Computed values

rhombohedral CuRh (space group No. 166) / PBEsol / electron-phonon resistivity at 300 K 9.2 μΩ-cm
monoclinic Cu3Ag2 (space group No. 12), on the lattice of Pd2Cu3 / r2SCAN / electron-phonon resistivity at 300 K 1.8 μΩ-cm
tetragonal ZnNiIrTa (space group No. 119) / r2SCAN (remark: doubtful) / electron-phonon resistivity at 300 K 39.9 μΩ-cm
orthorhombic Pd2GeSb (space group No. 26), on the lattice of Rh2GeSb / r2SCAN / electron-phonon resistivity at 300 K 23.8 μΩ-cm
monoclinic InLaGe (space group No. 12) / PBEsol / electron-phonon resistivity at 300 K 67.6 μΩ-cm
Nb2InC (space group R-3m), on the lattice of Zr2InC / PBEsol / electron-phonon resistivity at 300 K 41.0 μΩ-cm
RuCu2 (space group P-3m1) / r2SCAN / electron-phonon resistivity at 300 K 13.9 μΩ-cm
orthorhombic Pt3AlMo4 (space group No. 38) / PBEsol / electron-phonon resistivity at 300 K 44.2 μΩ-cm
rock-salt ZrN (space group Fm-3m), +1.6% biaxial strain in the (110) plane / r2SCAN / electron-phonon resistivity at 300 K 16.2 μΩ-cm; vs experiment: unstrained ZrN (fcc, Fm-3m): resistivity = 21 μΩ cm
α-Ti (space group P63/mmc), +2% uniaxial strain along [0001], other dimensions held / PBEsol / electron-phonon resistivity at 300 K 47.8 μΩ-cm; vs experiment: unstrained Ti (P63/mmc): resistivity = 39 μΩ cm (polycrystal, 273 K, handbook value)
orthorhombic ZnLaSi (space group No. 74) / PBEsol / electron-phonon resistivity at 300 K 40.4 μΩ-cm
cubic ordered Ba0.5Sr0.5Mg2 (space group No. 216) / r2SCAN / electron-phonon resistivity at 300 K 37.7 μΩ-cm
tetragonal Ru2Sc3Mg (space group No. 123) / r2SCAN / electron-phonon resistivity at 300 K 12.0 μΩ-cm
tetragonal RuMgAs (space group No. 129) / r2SCAN / electron-phonon resistivity at 300 K 84.3 μΩ-cm
tetragonal Rh6NbV (space group No. 123) / PBEsol / electron-phonon resistivity at 300 K 9.9 μΩ-cm
Sr2In (space group I4/mmm) / PBEsol / electron-phonon resistivity at 300 K 35.5 μΩ-cm
TaPd6Al (space group P4/mmm) / PBEsol / electron-phonon resistivity at 300 K 15.8 μΩ-cm
cubic In2Ir (space group No. 225) / PBEsol / electron-phonon resistivity at 300 K 7.7 μΩ-cm
tetragonal Cu2PtIr (space group No. 99), on the lattice of IrNiCu2 / PBEsol / electron-phonon resistivity at 300 K 8.9 μΩ-cm
tetragonal MoNb2 (space group No. 139) / PBEsol / electron-phonon resistivity at 300 K 8.3 μΩ-cm
PdSn (space group P63/mmc), on the lattice of AuSn / PBEsol / electron-phonon resistivity at 300 K 14.1 μΩ-cm
TaNiRhZn (space group I-4m2) / r2SCAN (remark: doubtful) / electron-phonon resistivity at 300 K 27.0 μΩ-cm
trigonal Ti2Nb3HfN6 (space group No. 156), on the lattice of HfNb3V2N6 / r2SCAN / electron-phonon resistivity at 300 K 88.8 μΩ-cm
cubic Cu4AuZr (space group No. 216) / PBEsol / electron-phonon resistivity at 300 K 36.3 μΩ-cm
Ti2AuZn (space group I4/mmm), on the lattice of Ti2PdZn / r2SCAN / electron-phonon resistivity at 300 K 23.4 μΩ-cm
trigonal V2Ta2CN (space group No. 164) / PBEsol / electron-phonon resistivity at 300 K 22.6 μΩ-cm
monoclinic CuMo (space group No. 11) / PBEsol / electron-phonon resistivity at 300 K 12.0 μΩ-cm
tetragonal Al4Ti2Sc (space group No. 139) / PBEsol / electron-phonon resistivity at 300 K 31.4 μΩ-cm
rhombohedral SnYLaSe (space group No. 160) / r2SCAN (remark: doubtful) / electron-phonon resistivity at 300 K 51.6 μΩ-cm
tetragonal CuScMg (space group No. 107) / PBEsol / electron-phonon resistivity at 300 K 19.0 μΩ-cm
tetragonal AlTi4 (space group No. 87) / r2SCAN (remark: doubtful) / electron-phonon resistivity at 300 K 114.2 μΩ-cm
monoclinic SnIn3La2 (space group No. 8) / PBEsol / electron-phonon resistivity at 300 K 67.7 μΩ-cm